Relaxed structures from a DFT study of interstitial Pt in HfS2 (P-3m1)

They can include metastable forms and reference structures, such as a clean host or a free molecule. Learned potentials proposed many of the starting structures, and made any amorphous part.

A periodic cell (Hf18PtS36, charge +4), relaxed in r2SCAN+rVV10:
55
Lattice="10.8913 0 0 5.4457 9.4321 0 0 0 11.7602" pbc="T T T"
Hf 3.691 0.055 0.048
Hf 7.237 0.054 0.047
Hf 1.889 3.172 0.049
Hf 9.02 3.17 0.05
Hf 3.656 6.248 0.06
Hf 7.253 6.239 0.051
Hf 10.897 6.304 0.119
Hf 5.455 3.155 0.174
S 10.899 1.977 1.486
S 3.617 2.09 1.542
S 7.301 2.089 1.543
S 9.057 5.238 1.5
S 12.735 5.24 1.505
S 5.46 5.285 1.544
S 10.901 8.424 1.506
S 7.149 8.467 1.48
S 14.645 8.463 1.495
Pt 10.894 0.022 2.933
S 10.882 4.188 4.321
S 9.039 7.381 4.324
S 12.727 7.377 4.323
S 1.698 1.011 4.372
S 9.191 1.005 4.388
S 5.442 1.055 4.364
S 3.601 4.235 4.355
S 7.285 4.233 4.365
S 5.441 7.499 4.38
Hf 5.439 3.18 5.745
Hf 10.888 6.315 5.695
Hf 9.09 3.232 5.816
Hf 12.685 3.224 5.806
Hf 7.321 6.3 5.816
Hf 14.452 6.295 5.816
Hf 9.106 9.42 5.818
Hf 12.649 9.414 5.816
Hf 10.874 0.023 6.171
S 3.591 2.11 7.168
S 7.283 2.1 7.169
S 5.435 5.313 7.165
S 9.108 5.288 7.229
S 12.661 5.286 7.22
S 10.885 8.367 7.224
S 10.893 2.207 7.325
S 7.328 8.375 7.326
S 14.446 8.37 7.328
S 1.893 1.099 10.3
S 9.015 1.096 10.301
S 5.45 7.266 10.299
S 5.457 1.104 10.403
S 3.682 4.187 10.408
S 7.232 4.186 10.398
S 10.906 4.163 10.466
S 9.053 7.372 10.452
S 12.75 7.363 10.458
Hf 0.021 0.012 11.457

A periodic cell (Hf18PtS36, charge +2), relaxed in r2SCAN+rVV10:
55
Lattice="10.8913 0 0 5.4457 9.4321 0 0 0 11.7602" pbc="T T T"
Hf 10.899 6.468 0.04
Hf 3.674 0.217 0.071
Hf 7.248 0.219 0.067
Hf 5.456 3.319 0.091
S 10.9 2.341 1.353
S 9.07 5.41 1.44
S 12.725 5.411 1.441
S 3.606 2.292 1.477
S 7.304 2.292 1.477
S 5.457 5.433 1.484
S 7.184 8.577 1.512
S 10.904 8.562 1.489
S 14.617 8.566 1.514
Pt 0.002 0.002 2.935
S 1.723 0.87 4.357
S 5.438 0.871 4.385
S 9.158 0.865 4.359
S 3.612 4.024 4.435
S 7.271 4.025 4.436
S 10.885 4.004 4.386
S 9.037 7.145 4.396
S 12.734 7.143 4.399
S 5.443 7.095 4.521
Hf 5.441 2.967 5.834
Hf 10.883 6.114 5.782
Hf 9.09 9.218 5.805
Hf 12.672 9.22 5.802
Hf 1.786 3.02 5.876
Hf 9.095 3.03 5.882
Hf 3.622 6.085 5.911
Hf 7.254 6.085 5.909
Hf 5.432 9.207 6.005
S 3.587 1.88 7.217
S 7.294 1.878 7.218
S 10.886 8.204 7.236
S 10.886 1.925 7.314
S 5.442 5.017 7.327
S 9.116 5.066 7.304
S 12.655 5.064 7.296
S 7.303 8.214 7.319
S 14.468 8.214 7.323
S 1.875 1.222 10.313
S 9.036 1.222 10.314
S 3.687 4.369 10.336
S 7.225 4.371 10.333
S 10.902 4.418 10.308
S 5.453 7.509 10.322
S 5.455 1.233 10.393
S 9.05 7.562 10.414
S 12.749 7.557 10.416
Hf 10.909 0.229 11.626
Hf 9.089 3.351 11.726
Hf 12.72 3.35 11.725
Hf 7.25 6.408 11.752
Hf 14.549 6.413 11.756

A periodic cell (Hf18PtS36, charge +2, atomic moments summing to 1.6 μB), relaxed in r2SCAN+rVV10 with forces of up to 0.12 eV/Å left:
55
Lattice="10.8913 0 0 5.4457 9.4321 0 0 0 11.7602" pbc="T T T"
Hf 3.647 0.017 0
Hf 7.235 0.013 0.001
Hf 1.842 3.139 0.002
Hf 9.037 3.138 0.004
Hf 3.63 6.249 0.003
Hf 7.245 6.245 0.003
Hf 10.884 6.271 0.029
Hf 5.438 3.132 0.071
S 10.885 2.041 1.441
S 9.055 5.218 1.446
S 12.714 5.217 1.448
S 7.217 8.395 1.439
S 10.884 8.388 1.443
S 14.553 8.395 1.441
S 3.612 2.076 1.474
S 7.269 2.075 1.473
S 5.44 5.244 1.47
Pt 16.324 9.423 2.933
S 1.758 1.019 4.425
S 5.429 1.026 4.423
S 9.094 1.019 4.428
S 3.599 4.198 4.419
S 7.258 4.197 4.42
S 10.873 4.169 4.396
S 9.043 7.339 4.392
S 12.699 7.338 4.391
S 5.427 7.373 4.425
Hf 5.428 3.143 5.837
Hf 10.873 6.283 5.794
Hf 9.066 3.169 5.863
Hf 12.682 3.165 5.863
Hf 7.275 6.276 5.862
Hf 14.469 6.277 5.863
Hf 9.077 9.401 5.865
Hf 12.665 9.397 5.866
Hf 16.312 9.42 6.059
S 3.598 2.08 7.262
S 7.256 2.076 7.261
S 10.874 2.123 7.338
S 9.076 5.245 7.284
S 12.669 5.245 7.282
S 5.424 5.258 7.26
S 7.271 8.36 7.342
S 10.873 8.355 7.285
S 14.474 8.359 7.346
S 1.838 1.056 10.281
S 5.439 1.059 10.341
S 9.04 1.054 10.285
S 3.643 4.17 10.344
S 7.236 4.169 10.342
S 5.437 7.291 10.288
S 10.888 4.157 10.365
S 9.056 7.338 10.365
S 12.715 7.334 10.364
Hf 5.445 9.426 11.568

A periodic cell (Hf18PtS36), relaxed in r2SCAN+rVV10:
55
Lattice="10.8913 0 0 5.4457 9.4321 0 0 0 11.7602" pbc="T T T"
Hf 1.812 3.117 0.047
Hf 0.021 0.013 0.074
Hf 3.599 0.014 0.056
S 7.258 2.12 1.372
S 5.463 5.229 1.37
S 9.054 5.231 1.374
S 12.702 5.241 1.438
S 10.888 8.383 1.439
S 14.518 8.384 1.448
S 3.759 2.179 1.456
S 10.755 2.212 1.467
S 7.286 8.211 1.473
Pt 1.792 1.043 2.118
S 12.713 7.336 4.439
S 1.823 1.048 4.534
S 5.435 1.045 4.457
S 9.094 1.041 4.455
S 3.622 4.181 4.461
S 7.264 4.19 4.451
S 10.91 4.183 4.463
S 5.452 7.353 4.458
S 9.077 7.351 4.463
Hf 7.263 0.002 5.865
Hf 5.452 3.144 5.89
Hf 9.079 3.144 5.886
Hf 3.637 6.286 5.87
Hf 7.263 6.284 5.888
Hf 10.897 6.29 5.87
Hf 9.111 9.416 5.947
Hf 16.307 9.413 5.943
Hf 12.712 3.175 5.951
S 3.643 2.099 7.344
S 7.265 2.088 7.313
S 10.888 2.097 7.34
S 5.444 5.239 7.316
S 9.083 5.241 7.311
S 12.712 5.268 7.332
S 7.264 8.377 7.337
S 10.921 8.37 7.332
S 14.501 8.371 7.329
S 7.265 4.2 10.229
S 1.81 1.045 10.323
S 5.43 1.016 10.313
S 9.1 1.012 10.322
S 3.598 4.2 10.31
S 10.921 4.195 10.305
S 12.703 7.337 10.323
S 5.423 7.38 10.32
S 9.092 7.368 10.307
Hf 5.451 3.146 11.669
Hf 9.063 3.145 11.661
Hf 7.256 6.279 11.657
Hf 10.878 6.282 11.747
Hf 7.256 0.001 11.751
Hf 3.628 6.285 11.751

A periodic cell (Hf18PtS36, charge +1, atomic moments summing to 0.8 μB), relaxed in r2SCAN+rVV10 with forces of up to 0.11 eV/Å left:
55
Lattice="10.8913 0 0 5.4457 9.4321 0 0 0 11.7602" pbc="T T T"
Hf 3.651 0.149 0.047
Hf 7.244 0.145 0.048
Hf 5.454 3.268 0.046
Hf 7.261 6.382 0
Hf 10.897 6.412 0.012
Hf 14.532 6.38 0
S 10.895 2.266 1.39
S 9.079 5.364 1.444
S 12.718 5.361 1.443
S 3.616 2.228 1.462
S 7.288 2.229 1.461
S 5.454 5.37 1.462
S 7.233 8.505 1.478
S 10.895 8.501 1.469
S 14.574 8.509 1.477
Pt 0.002 0.002 2.937
S 1.767 0.927 4.396
S 5.446 0.935 4.404
S 9.108 0.931 4.395
S 3.623 4.076 4.43
S 7.262 4.072 4.43
S 10.888 4.065 4.411
S 9.053 7.207 4.414
S 12.726 7.208 4.41
S 5.445 7.169 4.482
Hf 10.889 6.168 5.827
Hf 9.097 9.292 5.826
Hf 12.689 9.286 5.827
Hf 5.443 3.024 5.862
Hf 1.809 3.056 5.873
Hf 9.081 3.054 5.873
Hf 3.627 6.149 5.883
Hf 7.256 6.142 5.885
Hf 5.438 9.281 5.971
S 3.61 1.953 7.262
S 7.273 1.952 7.261
S 10.89 1.983 7.309
S 5.441 5.095 7.323
S 9.101 5.122 7.301
S 12.681 5.121 7.3
S 7.288 8.266 7.308
S 10.889 8.266 7.268
S 14.485 8.261 7.316
S 1.856 1.174 10.318
S 9.053 1.17 10.326
S 3.661 4.315 10.334
S 7.24 4.315 10.331
S 10.899 4.341 10.311
S 5.452 7.452 10.324
S 5.452 1.17 10.366
S 9.068 7.484 10.372
S 12.731 7.484 10.373
Hf 10.903 0.154 11.662
Hf 9.084 3.294 11.748
Hf 12.714 3.287 11.75

A periodic cell (Hf18PtS36, charge +3, atomic moments summing to 0.8 μB), relaxed in r2SCAN+rVV10:
55
Lattice="10.8913 0 0 5.4457 9.4321 0 0 0 11.7602" pbc="T T T"
Hf 9.061 3.235 0.014
Hf 12.747 3.24 0.012
Hf 3.66 6.31 0.031
Hf 7.253 6.3 0.027
Hf 3.686 0.115 0.057
Hf 7.244 0.113 0.054
Hf 5.459 3.217 0.124
Hf 10.901 6.359 0.078
S 10.901 2.126 1.429
S 3.614 2.172 1.507
S 7.304 2.168 1.509
S 5.458 5.335 1.517
S 9.067 5.302 1.475
S 12.734 5.304 1.477
S 7.171 8.506 1.495
S 10.904 8.472 1.496
S 14.628 8.498 1.501
Pt 10.894 0.021 2.933
S 10.882 4.136 4.349
S 1.713 0.975 4.365
S 5.437 0.999 4.37
S 9.169 0.967 4.37
S 3.607 4.168 4.389
S 7.274 4.17 4.393
S 5.439 7.346 4.436
S 9.037 7.304 4.359
S 12.727 7.299 4.359
Hf 10.883 6.254 5.742
Hf 5.44 3.112 5.787
Hf 9.089 3.172 5.839
Hf 12.681 3.163 5.835
Hf 9.097 9.361 5.812
Hf 12.655 9.357 5.809
Hf 7.278 6.238 5.853
Hf 14.485 6.233 5.854
Hf 5.428 9.377 6.094
S 3.588 2.037 7.19
S 7.289 2.029 7.19
S 5.435 5.203 7.244
S 10.883 8.323 7.232
S 10.887 2.107 7.316
S 9.103 5.216 7.259
S 12.662 5.216 7.254
S 7.314 8.332 7.323
S 14.454 8.329 7.324
S 1.887 1.144 10.302
S 9.027 1.141 10.303
S 5.455 7.364 10.31
S 5.458 1.149 10.394
S 3.68 4.257 10.373
S 7.237 4.256 10.366
S 10.905 4.269 10.383
S 9.052 7.443 10.436
S 12.753 7.436 10.436
Hf 10.914 0.096 11.532

A periodic cell (Hf36PtS72, charge +4), relaxed in r2SCAN+rVV10:
109
Lattice="10.8913 -6.2881 -5.8801 0 12.5762 -5.8801 10.8913 6.2881 5.8801" pbc="T T T"
Pt 10.895 6.287 -8.811
S 7.256 4.185 -7.362
S 14.531 4.187 -7.37
S 9.191 7.27 -7.351
S 12.598 7.272 -7.351
S 10.896 10.488 -7.364
S 9.071 1.035 -7.308
S 12.712 1.034 -7.315
S 10.894 4.318 -7.346
S 5.437 7.338 -7.314
S 16.353 7.341 -7.32
S 7.257 10.491 -7.312
S 14.534 10.495 -7.31
S 10.894 -2.175 -7.207
S 3.565 10.522 -7.208
S 18.222 10.524 -7.209
Hf 10.894 0 -5.869
Hf 8.995 3.115 -5.9
Hf 12.794 3.113 -5.906
Hf 7.198 6.228 -5.904
Hf 14.592 6.23 -5.909
Hf 5.449 9.432 -5.872
Hf 16.34 9.431 -5.873
Hf 9.098 9.518 -5.902
Hf 12.693 9.519 -5.902
Hf 10.894 6.286 -5.584
S 7.248 2.117 -4.46
S 14.545 2.116 -4.471
S 10.896 2.176 -4.533
S 5.457 5.217 -4.465
S 16.333 5.214 -4.474
S 7.333 8.341 -4.534
S 14.458 8.34 -4.535
S 9.105 11.53 -4.464
S 12.682 11.529 -4.461
S 10.896 -4.32 -4.393
S 9.075 -1.035 -4.425
S 12.717 -1.036 -4.43
S 9.021 5.207 -4.41
S 12.771 5.207 -4.416
S 3.641 8.373 -4.431
S 10.896 8.449 -4.41
S 18.146 8.37 -4.432
S 5.46 11.525 -4.429
S 16.326 11.522 -4.426
S 1.706 11.592 -4.39
S 20.082 11.591 -4.389
S 1.875 1.081 -1.45
S 9.062 1.066 -1.451
S 5.456 7.307 -1.459
S 7.292 10.488 -1.461
S 14.5 10.484 -1.451
S 10.893 16.704 -1.452
S 5.439 1.071 -1.397
S 12.729 1.068 -1.449
S 16.348 1.073 -1.389
S 19.909 1.082 -1.445
S 3.648 4.171 -1.4
S 7.253 4.182 -1.418
S 10.897 4.194 -1.43
S 14.536 4.185 -1.408
S 18.136 4.171 -1.389
S 9.084 7.333 -1.436
S 12.709 7.333 -1.431
S 16.332 7.308 -1.448
S 10.898 10.494 -1.418
S 9.106 13.624 -1.402
S 12.684 13.623 -1.399
Hf 10.896 0.058 -0.05
Hf 5.5 9.402 -0.066
Hf 16.29 9.401 -0.051
Hf 7.277 0.022 0.011
Hf 14.51 0.023 0.016
Hf 3.698 0.059 0.042
Hf 18.089 0.057 0.046
Hf 1.903 3.173 0.041
Hf 9.091 3.164 0.009
Hf 12.697 3.163 0.014
Hf 19.888 3.174 0.045
Hf 3.659 6.288 0.005
Hf 7.287 6.286 0.004
Hf 10.895 6.288 0.008
Hf 14.501 6.289 0.015
Hf 18.128 6.288 0.016
Hf 9.091 9.412 0.002
Hf 12.697 9.411 0.009
Hf 7.277 12.554 0
Hf 14.511 12.553 0.007
Hf 9.095 15.633 0.039
Hf 12.691 15.634 0.04
Hf 5.498 3.174 0.07
Hf 16.288 3.173 0.083
Hf 10.893 12.519 0.067
S 10.892 2.082 1.436
S 9.081 5.243 1.448
S 7.253 8.39 1.425
S 10.891 8.381 1.447
S 14.534 8.393 1.437
S 3.642 2.101 1.503
S 7.288 2.091 1.469
S 14.496 2.088 1.478
S 18.149 2.1 1.507
S 12.704 5.242 1.453
S 5.456 5.268 1.466
S 16.331 5.267 1.479
S 9.058 11.509 1.465
S 12.726 11.51 1.468
S 10.893 14.664 1.501
Hf 10.894 6.289 5.604

A periodic cell (Hf36PtS72, charge +2), relaxed in r2SCAN+rVV10:
109
Lattice="10.8913 -6.2881 -5.8801 0 12.5762 -5.8801 10.8913 6.2881 5.8801" pbc="T T T"
Pt 10.891 6.289 -8.821
S 10.892 -2.05 -7.377
S 9.17 7.265 -7.404
S 12.613 7.265 -7.405
S 10.892 10.483 -7.378
S 9.067 1.058 -7.294
S 12.715 1.058 -7.295
S 14.497 4.15 -7.319
S 7.284 4.151 -7.318
S 5.437 7.338 -7.325
S 16.346 7.34 -7.325
S 7.249 10.484 -7.325
S 14.535 10.485 -7.324
S 10.891 4.089 -7.199
S 3.569 10.519 -7.219
S 18.212 10.519 -7.219
Hf 10.892 0.001 -5.88
Hf 7.219 6.224 -5.926
Hf 14.565 6.224 -5.927
Hf 5.446 9.433 -5.879
Hf 16.338 9.433 -5.877
Hf 9.1 9.472 -5.926
Hf 12.684 9.472 -5.926
Hf 9.063 3.095 -5.801
Hf 12.72 3.095 -5.8
Hf 1.792 9.392 -5.833
Hf 19.991 9.393 -5.832
Hf 10.892 6.211 -5.735
S 10.891 -4.087 -4.559
S 9.068 -1.057 -4.464
S 12.716 -1.057 -4.465
S 5.462 5.235 -4.47
S 16.322 5.235 -4.47
S 7.322 8.346 -4.539
S 14.461 8.345 -4.539
S 10.891 8.388 -4.473
S 9.098 11.506 -4.479
S 12.686 11.507 -4.48
S 7.217 2.075 -4.418
S 10.891 2.051 -4.382
S 14.566 2.076 -4.419
S 9.033 5.24 -4.41
S 12.751 5.24 -4.409
S 3.642 8.381 -4.434
S 18.14 8.38 -4.433
S 5.454 11.527 -4.432
S 16.328 11.525 -4.432
S 1.721 11.6 -4.354
S 20.061 11.6 -4.354
S 1.858 1.049 -1.469
S 19.923 1.049 -1.469
S 3.674 4.214 -1.46
S 18.108 4.213 -1.459
S 5.429 1.054 -1.407
S 9.059 1.056 -1.447
S 12.724 1.056 -1.447
S 16.353 1.055 -1.408
S 7.263 4.188 -1.428
S 10.892 4.192 -1.434
S 14.519 4.188 -1.428
S 5.458 7.329 -1.448
S 9.081 7.337 -1.439
S 12.702 7.336 -1.439
S 16.324 7.329 -1.447
S 7.272 10.486 -1.444
S 10.891 10.502 -1.426
S 14.51 10.485 -1.443
S 9.097 13.647 -1.399
S 12.685 13.646 -1.399
S 10.891 16.765 -1.405
Hf 1.829 3.195 -0.077
Hf 19.955 3.196 -0.078
Hf 7.269 0.01 0.004
Hf 10.891 0.031 -0.049
Hf 14.514 0.011 0.003
Hf 3.672 0.065 0.048
Hf 18.11 0.065 0.047
Hf 5.461 3.172 0.026
Hf 9.082 3.155 0.007
Hf 12.701 3.155 0.008
Hf 16.321 3.172 0.027
Hf 3.642 6.289 0
Hf 7.276 6.289 0.001
Hf 10.891 6.288 0.001
Hf 14.506 6.288 0.001
Hf 18.141 6.288 0.001
Hf 5.461 9.405 -0.025
Hf 9.081 9.423 -0.005
Hf 12.7 9.422 -0.005
Hf 16.321 9.404 -0.023
Hf 7.268 12.567 -0.004
Hf 14.514 12.567 -0.001
Hf 10.891 12.547 0.051
S 3.606 2.138 1.44
S 7.272 2.091 1.445
S 10.891 2.075 1.429
S 14.51 2.09 1.446
S 18.177 2.139 1.441
S 5.458 5.248 1.449
S 9.08 5.24 1.441
S 12.702 5.24 1.442
S 16.324 5.248 1.45
S 7.264 8.389 1.43
S 10.89 8.384 1.435
S 14.518 8.388 1.43
S 9.058 11.522 1.449
S 12.723 11.521 1.449
S 10.891 14.671 1.5
Hf 10.891 6.366 5.738

A periodic cell (Hf36PtS72), relaxed in r2SCAN+rVV10:
109
Lattice="10.8913 -6.2881 -5.8801 0 12.5762 -5.8801 10.8913 6.2881 5.8801" pbc="T T T"
Hf 10.923 6.306 -11.689
Pt 12.7 7.331 -9.64
S 10.921 -2.103 -7.315
S 9.081 1.052 -7.329
S 12.705 1.059 -7.313
S 7.263 4.195 -7.322
S 10.896 4.212 -7.285
S 14.517 4.212 -7.287
S 5.449 7.341 -7.329
S 9.094 7.332 -7.284
S 16.318 7.33 -7.281
S 3.638 10.512 -7.315
S 7.268 10.476 -7.312
S 10.905 10.469 -7.285
S 14.504 10.47 -7.283
S 18.144 10.478 -7.31
S 12.705 7.337 -7.217
Hf 10.89 -0.011 -5.889
Hf 9.068 3.131 -5.889
Hf 12.707 3.133 -5.859
Hf 7.244 6.29 -5.889
Hf 5.434 9.439 -5.889
Hf 9.066 9.441 -5.859
Hf 16.346 9.441 -5.859
Hf 12.705 -3.184 -5.81
Hf 10.858 6.27 -5.799
Hf 14.551 6.268 -5.799
Hf 12.703 9.47 -5.797
Hf 3.594 12.595 -5.81
S 9.064 -1.043 -4.475
S 7.253 2.091 -4.458
S 5.435 5.239 -4.458
S 3.627 8.373 -4.475
S 10.745 -4.105 -4.397
S 12.705 -1.047 -4.435
S 10.881 2.09 -4.447
S 14.531 2.09 -4.446
S 9.044 5.224 -4.427
S 12.704 5.229 -4.407
S 16.368 5.224 -4.427
S 7.249 8.38 -4.448
S 10.88 8.389 -4.407
S 14.529 8.39 -4.409
S 18.163 8.379 -4.448
S 1.815 11.359 -4.395
S 5.442 11.529 -4.434
S 9.073 11.543 -4.445
S 16.337 11.544 -4.446
S 19.966 11.529 -4.433
S 12.706 11.565 -4.426
S 7.272 4.2 -1.47
S 18.137 4.198 -1.471
S 12.704 13.611 -1.47
S 1.813 1.048 -1.436
S 5.421 1.025 -1.434
S 9.073 1.042 -1.447
S 12.705 1.045 -1.441
S 16.338 1.042 -1.448
S 19.989 1.026 -1.433
S 3.597 4.186 -1.435
S 10.894 4.194 -1.446
S 14.518 4.193 -1.446
S 5.437 7.34 -1.448
S 9.076 7.34 -1.445
S 12.705 7.337 -1.439
S 16.334 7.338 -1.445
S 7.256 10.482 -1.442
S 10.888 10.479 -1.446
S 14.521 10.478 -1.446
S 9.07 13.63 -1.449
S 10.881 16.8 -1.434
Hf 5.456 3.152 -0.079
Hf 19.954 3.152 -0.078
Hf 12.705 15.708 -0.077
Hf 7.248 0.005 -0.007
Hf 10.881 0.013 -0.008
Hf 14.529 0.017 -0.007
Hf 18.162 0.009 -0.007
Hf 9.075 3.143 -0.014
Hf 12.706 3.147 -0.014
Hf 16.336 3.142 -0.014
Hf 3.628 6.277 -0.008
Hf 7.256 6.288 -0.015
Hf 10.889 6.288 -0.008
Hf 14.521 6.287 -0.009
Hf 18.154 6.287 -0.016
Hf 5.451 9.419 -0.008
Hf 9.076 9.433 -0.013
Hf 12.704 9.434 -0.009
Hf 16.334 9.432 -0.015
Hf 7.279 12.576 -0.008
Hf 10.888 12.579 -0.014
Hf 14.521 12.579 -0.016
Hf 9.086 15.726 -0.007
S 7.268 2.106 1.405
S 10.888 2.105 1.424
S 14.522 2.107 1.426
S 18.142 2.107 1.407
S 5.455 5.244 1.405
S 9.071 5.239 1.416
S 12.705 5.24 1.423
S 16.34 5.238 1.416
S 7.266 8.379 1.424
S 10.889 8.386 1.423
S 14.52 8.385 1.422
S 9.085 11.525 1.426
S 12.704 11.534 1.416
S 10.894 14.661 1.407
S 3.773 2.181 1.482

A periodic cell (Hf36PtS72, charge +1, atomic moments summing to 0.8 μB), relaxed in r2SCAN+rVV10:
109
Lattice="10.8913 -6.2881 -5.8801 0 12.5762 -5.8801 10.8913 6.2881 5.8801" pbc="T T T"
Pt 10.891 6.29 -8.821
S 9.114 7.306 -7.36
S 12.669 7.306 -7.361
S 10.892 -2.074 -7.345
S 9.072 1.052 -7.307
S 12.711 1.052 -7.307
S 10.891 4.137 -7.262
S 7.276 4.175 -7.32
S 14.507 4.175 -7.32
S 5.44 7.338 -7.322
S 16.342 7.338 -7.322
S 3.601 10.497 -7.269
S 7.254 10.481 -7.322
S 10.891 10.476 -7.35
S 14.528 10.481 -7.322
S 18.183 10.497 -7.269
Hf 10.891 0 -5.881
Hf 7.238 6.258 -5.908
Hf 14.545 6.258 -5.909
Hf 1.806 9.414 -5.853
Hf 5.446 9.432 -5.881
Hf 16.337 9.432 -5.881
Hf 19.977 9.414 -5.853
Hf 9.085 9.451 -5.907
Hf 12.697 9.45 -5.907
Hf 9.07 3.117 -5.846
Hf 12.713 3.117 -5.846
Hf 10.892 6.252 -5.778
S 10.891 -4.137 -4.498
S 9.072 -1.052 -4.453
S 12.711 -1.052 -4.454
S 5.455 5.24 -4.46
S 16.327 5.241 -4.46
S 7.291 8.367 -4.492
S 10.891 8.39 -4.455
S 14.492 8.367 -4.492
S 9.087 11.515 -4.465
S 12.696 11.515 -4.466
S 7.242 2.086 -4.435
S 10.891 2.073 -4.416
S 14.541 2.086 -4.435
S 9.054 5.24 -4.427
S 12.729 5.239 -4.427
S 3.637 8.383 -4.438
S 18.145 8.383 -4.438
S 5.451 11.526 -4.438
S 16.332 11.526 -4.438
S 1.778 11.559 -4.4
S 20.005 11.559 -4.399
S 1.838 1.048 -1.453
S 19.945 1.048 -1.453
S 5.436 1.048 -1.421
S 9.067 1.049 -1.442
S 12.715 1.049 -1.442
S 16.347 1.048 -1.42
S 3.649 4.202 -1.446
S 7.259 4.189 -1.431
S 10.891 4.191 -1.434
S 14.524 4.189 -1.431
S 18.133 4.202 -1.445
S 5.452 7.334 -1.441
S 9.077 7.337 -1.436
S 12.705 7.337 -1.436
S 16.331 7.334 -1.441
S 7.267 10.485 -1.438
S 10.891 10.494 -1.426
S 14.516 10.485 -1.438
S 9.087 13.638 -1.414
S 12.696 13.637 -1.414
S 10.891 16.762 -1.424
Hf 3.654 0.03 0.028
Hf 7.265 0.004 0
Hf 10.891 0.009 -0.029
Hf 14.518 0.003 0
Hf 18.13 0.03 0.028
Hf 9.077 3.147 0.001
Hf 12.705 3.147 0.001
Hf 1.822 3.171 -0.034
Hf 5.451 3.155 0.013
Hf 16.331 3.155 0.014
Hf 19.961 3.171 -0.034
Hf 3.637 6.288 0
Hf 7.267 6.288 0
Hf 10.891 6.288 -0.001
Hf 14.515 6.288 0
Hf 18.146 6.288 0
Hf 5.452 9.421 -0.014
Hf 9.078 9.429 -0.001
Hf 12.705 9.429 -0.001
Hf 16.331 9.421 -0.013
Hf 7.266 12.573 0
Hf 10.892 12.567 0.029
Hf 14.517 12.573 0
S 3.615 2.113 1.44
S 7.266 2.091 1.438
S 10.891 2.082 1.426
S 14.516 2.091 1.438
S 18.168 2.112 1.44
S 5.451 5.242 1.441
S 9.078 5.239 1.435
S 12.705 5.239 1.435
S 16.332 5.242 1.441
S 7.259 8.386 1.431
S 10.892 8.385 1.433
S 14.524 8.387 1.431
S 9.068 11.527 1.442
S 12.715 11.527 1.442
S 10.892 14.676 1.47
Hf 10.891 6.324 5.778

A periodic cell (Hf36PtS72, charge +3, atomic moments summing to 0.8 μB), relaxed in r2SCAN+rVV10:
109
Lattice="10.8913 -6.2881 -5.8801 0 12.5762 -5.8801 10.8913 6.2881 5.8801" pbc="T T T"
Pt 10.891 6.288 -8.82
S 9.174 7.27 -7.378
S 12.608 7.268 -7.379
S 10.89 10.481 -7.376
S 10.891 -2.115 -7.296
S 9.07 1.046 -7.31
S 12.712 1.047 -7.31
S 7.269 4.171 -7.346
S 10.891 4.206 -7.282
S 14.513 4.171 -7.346
S 5.435 7.338 -7.323
S 16.347 7.338 -7.324
S 7.25 10.487 -7.324
S 14.533 10.488 -7.324
S 3.568 10.519 -7.222
S 18.214 10.519 -7.221
Hf 10.891 0 -5.88
Hf 9.031 3.106 -5.864
Hf 12.751 3.107 -5.863
Hf 7.207 6.228 -5.916
Hf 14.576 6.227 -5.916
Hf 5.446 9.432 -5.88
Hf 16.336 9.431 -5.88
Hf 9.093 9.495 -5.918
Hf 12.688 9.495 -5.92
Hf 10.89 6.251 -5.658
S 10.891 -4.206 -4.477
S 10.891 2.114 -4.464
S 5.458 5.224 -4.47
S 16.324 5.223 -4.47
S 7.323 8.344 -4.537
S 14.458 8.344 -4.538
S 9.099 11.52 -4.48
S 12.684 11.519 -4.48
S 9.07 -1.047 -4.45
S 12.712 -1.046 -4.449
S 7.236 2.097 -4.45
S 14.546 2.097 -4.449
S 9.024 5.223 -4.412
S 12.758 5.223 -4.412
S 3.642 8.376 -4.435
S 10.891 8.42 -4.445
S 18.141 8.376 -4.435
S 5.456 11.525 -4.436
S 16.326 11.525 -4.436
S 1.717 11.594 -4.38
S 20.066 11.595 -4.379
S 1.866 1.065 -1.467
S 9.058 1.061 -1.457
S 12.724 1.061 -1.457
S 19.916 1.064 -1.467
S 5.454 7.319 -1.454
S 16.328 7.32 -1.454
S 14.504 10.486 -1.45
S 5.432 1.063 -1.41
S 16.35 1.064 -1.41
S 3.655 4.19 -1.43
S 7.253 4.188 -1.428
S 10.891 4.194 -1.439
S 14.528 4.187 -1.428
S 18.127 4.19 -1.43
S 9.079 7.336 -1.44
S 12.703 7.335 -1.44
S 7.278 10.486 -1.45
S 10.891 10.498 -1.421
S 9.098 13.633 -1.4
S 12.684 13.632 -1.401
S 10.891 16.731 -1.434
Hf 10.891 0.042 -0.058
Hf 7.27 0.016 -0.001
Hf 14.512 0.016 -0.001
Hf 3.684 0.059 0.037
Hf 18.097 0.06 0.037
Hf 1.86 3.181 -0.015
Hf 5.477 3.171 0.043
Hf 9.083 3.16 0
Hf 12.699 3.159 0
Hf 16.306 3.171 0.043
Hf 19.922 3.18 -0.016
Hf 3.649 6.288 0
Hf 7.279 6.288 0
Hf 10.891 6.287 -0.001
Hf 14.503 6.287 0
Hf 18.133 6.287 0
Hf 5.476 9.404 -0.043
Hf 9.083 9.416 -0.001
Hf 12.699 9.415 -0.001
Hf 16.305 9.404 -0.043
Hf 7.27 12.559 0.001
Hf 14.512 12.559 0.001
Hf 9.094 15.657 0.04
Hf 12.689 15.657 0.039
Hf 10.891 12.534 0.058
S 7.279 2.089 1.45
S 10.891 2.078 1.42
S 14.503 2.09 1.45
S 9.079 5.24 1.439
S 12.702 5.239 1.439
S 7.254 8.388 1.428
S 10.891 8.38 1.438
S 14.528 8.387 1.427
S 3.621 2.116 1.467
S 18.161 2.116 1.467
S 5.455 5.256 1.454
S 16.328 5.256 1.454
S 9.058 11.514 1.456
S 12.724 11.514 1.456
S 10.892 14.67 1.496
Hf 10.892 6.324 5.659
